Calculations on the (001) surface of SrIrSi [P213] (6.4 Å film) with r²SCAN+D3(BJ) yield a γ_surf of 1.40 J m-2.
With r²SCAN+D3(BJ), we obtain for Pd5Zn2Si [Pbam, orthorhombic] (remark: doubtful: it includes the strain energy of another functional's geometry) a formation energy per atom of -0.62 eV per atom.
Calculations on As substituting for S in RbEuS2 [R-3m] (1 in 14) with HISS (remark: doubtful: the run may have ended in a false, metastable or unconverged electronic or spin state) yield an electronic DOS in a window of about ±0.4 eV centered on the Fermi energy of 0.102 states/eV per atom and a spin polarization P close to the Fermi level of 99.88 %.
With PBEsol, we obtain for ZrTaC2 [Pmmn, orthorhombic] a formation energy per atom of -0.84 eV per atom.
Calculations on Mg3S2Se(1 0 0) [Immm, orthorhombic] (3.7 Å thin film) with MS-PBEl yield an IP of 5.58 eV.
With PBEsol+D3(BJ), we obtain for CdHgZn2Te4 [Cm, monoclinic] an electron band mass of 0.05 mₑ.
Calculations on the Va_Ag⁰ defect in AgGeAsO5 [C2/c, monoclinic] (32-atom host supercell) with HSE06 (remark: doubtful: the run may have ended in a false, metastable or unconverged electronic or spin state) yield a computed widest band gap in the vicinity of the Fermi level of 2.114 eV, a computed HOMO-LUMO energy gap ΔE_HL of 0.000 eV and a highest spin moment of any atom of 0.203 Bohr magnetons.
With PBEsol, we obtain for the Ba_Rb defect in RbLaTl2Br6 [R3, rhombohedral] (1-in-4 replacement) a net spin magnetisation per cell of 1 Bohr magnetons and a highest spin moment of any atom of 0.139 Bohr magnetons.
With LDA, we obtain for HgP2(0 0 1) [P43212, tetragonal] (4.9 Å thin film) an IP of 4.87 eV.
Calculations on the C_N defect (site 3 of 8) in InAlN2 [Pm, monoclinic] (1-in-16 replacement) with r2SCAN yield a net spin magnetisation per cell of 0.998 Bohr magnetons and a highest spin moment of any atom of 0.299 Bohr magnetons.
With HSE06, we obtain for Sc3HfC2Sb2(11-20) [P3m1, trigonal] (5.1 Å thin film) a workfunction of 3.74 eV.
With PBEsol, we obtain for Ti2Ge [I4/mcm] a formation energy per atom of -0.63 eV per atom.
Calculations on the Na_Zr defect (next to 4 Nb, 4 Zn and 6 Zr) in Zr4NbZn3 [P4/mmm, tetragonal] (with 25% sodium) with PBEsol yield an electronic DOS in a window of about ±0.4 eV centered on the Fermi energy of 0.854 states/eV per atom.
Calculations on the W_Cr defect in ScCrO4 [I41/amd, tetragonal] (1-in-6 replacement) with HSE12 yield an electronic DOS in a window of about ±0.4 eV centered on the Fermi energy of 0.000 states/eV per atom, a net spin magnetisation per cell of 6 Bohr magnetons and a highest spin moment of any atom of 1.621 Bohr magnetons.
With r2SCAN, we obtain for a neutral Al vacancy (site 3 of 6) in RuCu3Al6 [P3m1] (30-atom cell) an electronic DOS in a window of about ±0.4 eV centered on the Fermi energy of 0.282 states/eV per atom.
Calculations on YBiS [P4/nmm] with SG4 (remark: doubtful) yield an electronic DOS in a window of about ±0.4 eV centered on the Fermi energy of 0.152 states/eV per atom.
With HSE06, we obtain for SrCoAsO6(11-20) [P312, trigonal] (7.3 Å thin film) a mean nearest-neighbor separation of 1.802 Å, a separation of the film's two opposite outermost atomic planes of 6.702 Å and a smallest interatomic separation of 1.626 Å.
Calculations on RuCu5(1 0 0) [C2/m, monoclinic] (7.7 Å thin film) with r²SCAN+SOC (remark: doubtful: it includes the strain energy of another functional's geometry) yield a γ_surf of 1.80 J m-2.
Calculations on the C_N defect in rhombohedral BN (1-in-32 replacement) with r²SCANh yield a computed widest band gap in the vicinity of the Fermi level of 2.975 eV, a computed HOMO-LUMO energy gap ΔE_HL of 1.948 eV, a net spin magnetisation per cell of 1 Bohr magnetons and a highest spin moment of any atom of 0.288 Bohr magnetons. When undoped BN (3-layer polytype, R3m) is measured, the optical gap is 5.95 eV (8 K, micro-photoluminescence).
With WC, we obtain for SrCa3Pd4P4 [Pmm2, orthorhombic] an electronic DOS in a window of about ±0.4 eV centered on the Fermi energy of 0.421 states/eV per atom.
With LDA, we obtain for the O_i⁰ defect in CaTiO3 [R-3, rhombohedral] (vs. pure elements, 40 atoms/cell) (remark: doubtful: it includes the strain energy of another functional's geometry) an energy of formation of 0.52 eV.
With WC, we obtain for the (10-10) surface of Zr2VFe3 [P63/mmc] (13.0 Å film) (remark: doubtful: it includes the strain energy of another functional's geometry) a γ_surf of 2.68 J m-2.
Calculations on Ti3Cu [Pm-3n, cubic] with HSE06 yield an electronic DOS in a window of about ±0.4 eV centered on the Fermi energy of 0.746 states/eV per atom.
Calculations on HfGeO4 [P4/nbm, tetragonal] with r2SCAN yield an electron band mass of 1.07 mₑ.